compound & space group & case & theory & remark & result & experiment \\
\hline
InGaN2 & P-4m2 & - & HSE06 & - & computed energy gap 1.38 eV & In0.5Ga0.5N (alloy, wurtzite, P63mc): band gap = 1.75 eV (film, 295 K, optical absorption) \\
MnZn3Te4 & P-42m & - & PET-OMat-S (machine-learned potential) & - & enthalpy of formation -0.39 eV/atom & - \\
ThO2 & Fm-3m & at 6 GPa & PET-MAD-S 1.6 (machine-learned potential) & - & average lattice thermal conductivity at 300 K 16.89 W/m·K; direction-averaged lattice contribution to the thermal conductivity at 300 K with every element isotopically pure 16.90 W/m·K & ThO2 (cubic, Fm-3m) at ambient pressure: thermal conductivity = 10 W/(m K) (ceramic, 293 K) \\
Zn5Se3STe & Cm & +1% biaxial strain in the (001) plane & PBEsol & - & cell volume per atom 22.9 Å³ per atom & - \\
lithium oxide & Fm$\bar{3}$m, no. 225 & uniaxial strain ∥ [110]: +0.8% & r²SCAN & - & cell volume per atom 8.0 Å³ per atom & unstrained Li2O (Fm-3m): volume = 8.19 Å³/atom (diffraction) \\
AlGa$_2$InSb$_4$ & P$\bar{4}$2m, no. 111 & (001) plane strained biaxially by -1% & SevenNet-l3i5 (machine-learned potential) & - & cell volume per atom 31.2 Å³ per atom & - \\
Bi2O2Se & I4/mmm & - & PET-MAD-S 1.6 (machine-learned potential) & - & average lattice thermal conductivity at 300 K 2.108 W/m·K; κ$_{lat}$ ⊥ c at 300 K 2.554 W/m·K; κ$_{ph}$ ∥ c at 300 K 1.216 W/m·K; direction-averaged lattice contribution to the thermal conductivity at 300 K with every element isotopically pure 2.118 W/m·K & thermal conductivity = 1 W/(m K) (polycrystal, 295 K, measured total), thermal conductivity = 1.74 W/(m K) (single crystal, in the basal plane, 300 K, frequency-domain thermoreflectance), thermal conductivity = 0.92 W/(m K) (single crystal, along c, 300 K, frequency-domain thermoreflectance) \\
WTa$_2$SiC$_4$ & P3m1, no. 156 & (0001) plane strained biaxially by +1.6% & r²SCAN & without LO-TO splitting & ω$_{max}$(Γ) 714 cm^-1 & - \\
AlGaCu$_2$O$_4$ & P$\bar{3}$m1, no. 164 & - & LDA+U & - & conduction-band effective mass 0.49 m₀ & - \\
chromium tetraboride & Immm, no. 71 & (001) plane strained biaxially by +0.8% & r²SCAN & - & longest B bond length in the first coordination shell 1.872 angstrom; strain along the (001) plane normal -0.129 % & - \\
L12 InPt$_3$ & Pm$\bar{3}$m, no. 221 & uniaxial strain ∥ [001]: +3.6% & r²SCAN & without LO-TO splitting & ω$_{max}$(Γ) 180 cm^-1 & - \\
BaPd2Ag4 & I4/mmm & - & PET-OMAD-S (machine-learned potential) & - & C44 26.30 GPa; Voigt-Reuss-Hill Poisson ratio ν$_{VRH}$ 0.369 & - \\
TiZrTe$_4$ & P2/m, no. 10 & biaxially strained by +2.4% in the (100) plane, cell otherwise fixed & r2SCAN-L & - & density of states N(E) averaged over approximately E$_F$ ± 0.2 eV 0.353 states/eV per atom & - \\
RuO2 & P42/mnm & -1.5% biaxial strain in the (110) plane & rSCAN & - & density of states N(E) averaged over approximately E$_F$ ± 0.2 eV 0.525 states/eV per atom & - \\
zinc hexafluorostannate & Fm$\bar{3}$m, no. 225 & - & LDA (VWN) & - & conduction-band effective mass 0.43 m₀ & - \\
CsRbLi2Hg2Te4 & Cmm2 & - & HISS+SOC & doubtful: it includes the strain energy of another functional's geometry & energy of mixing ΔE$_{mix}$ (reference states: CsLiHgTe$_2$ and RbLiHgTe$_2$, both in space group Cmme) 1.096 meV per atom & - \\
ZnLiSO$_4$F & C2/c, no. 15 & - & SevenNet-l3i5 (machine-learned potential) & - & enthalpy of formation -1.79 eV/atom & - \\
Ni$_2$PtPdGeSi & P4mm, no. 99 & - & MACE-MPA-0 (machine-learned potential) & - & bulk modulus B 167 GPa & - \\
Ag$_2$Ti & P6/mmm, no. 191 & - & HSE06 & - & enthalpy of formation 0.17 eV/atom & - \\
Pt$_2$Mo$_5$Nb & P$\bar{4}$m2, no. 115 & - & PBEsol+DMFT & - & largest long-lived d-shell local moment in the paramagnetic state 0.175 μ_B; largest instantaneous d-shell moment m$_{inst}$ 1.784 μ_B; quasiparticle mass enhancement 1.132 & - \\
CuZrSi$_2$ & P4/nmm, no. 129 & - & HSE06 & - & lowest optical phonon frequency at Γ (imaginary shown as negative) 143.9 cm^-1 & - \\
TaRhNi2 & I4/mmm & - & MACE-MPA-0 (machine-learned potential) & - & lowest optical phonon frequency at Γ (imaginary shown as negative) 111.5 cm^-1 & - \\
Mo7Cu & P4/mmm & - & PBEsol & - & cell volume per atom 15.0 Å³ per atom & - \\
Cd4SSe2Te & P-4m2 & at 6 GPa & HSE06 & - & cell volume per atom 26.8 Å³ per atom & - \\